{"formula": "ThCr2Si2-type Co2LaSi2", "sg": "I4/mmm", "xc": "r2SCAN meta-GGA", "density of states within about 0.2 eV of the Fermi level [states/eV per atom]": 0.638}
{"formula": "Al2GaN3", "sg": "P63mc", "xc": "HSE06 hybrid DFT", "calculated band gap [eV]": 4.53, "experiment": "Al2GaN3 (alloy, P63mc): band gap 4.87 eV (film, optical transmittance and reflectance)"}
{"formula": "AlCrLa2O6", "sg": "R-3", "xc": "rSCAN", "remark": "doubtful: it includes the strain energy of another functional's geometry", "formation energy [eV per atom]": -3.45}
{"formula": "wüstite (FeO)", "xc": "DFT (PBE)", "remark": "doubtful", "bulk modulus [GPa]": 188, "experiment": "bulk modulus 153 GPa (wustite, isothermal)"}
{"formula": "AlAuFeMn", "sg": "F-43m", "xc": "DFT (PBEsol)", "remark": "doubtful", "density of states within about 0.2 eV of the Fermi level [states/eV per atom]": 0.401, "spin polarisation near the Fermi level [%]": 52.91}
{"formula": "MnLiC2O6", "sg": "R-3", "xc": "PBE+U", "lattice constant a [Å]": 4.723, "lattice constant c [Å]": 15.45}
{"formula": "ordered Ge0.375Si0.625", "sg": "Cm", "xc": "r2SCAN meta-GGA", "volume [Å³ per atom]": 21.0}
{"formula": "NbVSe4", "sg": "P-6m2", "case": "+1.6% isotropic strain within the (0001) plane", "xc": "PBE+D3(BJ)", "magnetic moment [μB per atom]": 0.18}
{"formula": "ZnGeH6", "sg": "Imma", "xc": "PET-OMat-S (machine-learned potential)", "shear modulus (Hill average) [GPa]": 17.80, "Young's modulus (Hill average) [GPa]": 43.79, "Poisson's ratio (Hill average)": 0.230, "longitudinal speed of sound in a polycrystal [km/s]": 4.665, "transverse speed of sound in a polycrystal [km/s]": 2.763, "elastic Debye temperature [K]": 389.2}
{"formula": "ordered Hf0.375Zr0.625N", "sg": "P-6m2", "case": "uniaxial [0001] strain of -1.5%", "xc": "r2SCAN meta-GGA", "density of states within about 0.4 eV of the Fermi level [states/eV per atom]": 0.225, "energy relative to the unstrained cell [meV/atom]": 4.727, "uniaxial stress, positive in tension [GPa]": -8.160}
{"formula": "PtRu2GaAl2", "sg": "Cmmm", "xc": "PET-OMat-S (machine-learned potential)", "shear modulus (Hill average) [GPa]": 97.81, "Young's modulus (Hill average) [GPa]": 251.1}
{"formula": "ordered Cd0.5Hg0.5Se0.5Te0.5", "sg": "R3m", "case": "under 2 GPa pressure", "xc": "RPBE", "volume [Å³ per atom]": 32.9}
{"formula": "NaPt2", "sg": "Fd-3m", "case": "on the lattice of NaAg2", "xc": "DFT (PBE)", "remark": "doubtful", "density of states within about 0.2 eV of the Fermi level [states/eV per atom]": 0.528}
{"formula": "Al7Cu3Ni4", "sg": "P3m1", "xc": "MACE-MPA-0 (machine-learned potential)", "lowest optical phonon at the zone centre (negative if imaginary) [cm⁻¹]": 25.09}
{"formula": "VTiNb2O8", "sg": "Cm", "case": "-1.6% isotropic strain within the (001) plane", "xc": "DFT (PBE)", "density of states within about 0.4 eV of the Fermi level [states/eV per atom]": 0.364, "spin polarisation near the Fermi level [%]": 66.67, "largest spin moment on one atom [μB]": 1.614}
{"formula": "Hf2ZrN4", "sg": "R3m", "xc": "PET-OMAD-S (machine-learned potential)", "elastic constant C44 [GPa]": 109.4, "Poisson's ratio (Hill average)": 0.259, "longitudinal speed of sound in a polycrystal [km/s]": 6.401, "transverse speed of sound in a polycrystal [km/s]": 3.650, "elastic Debye temperature [K]": 512.9}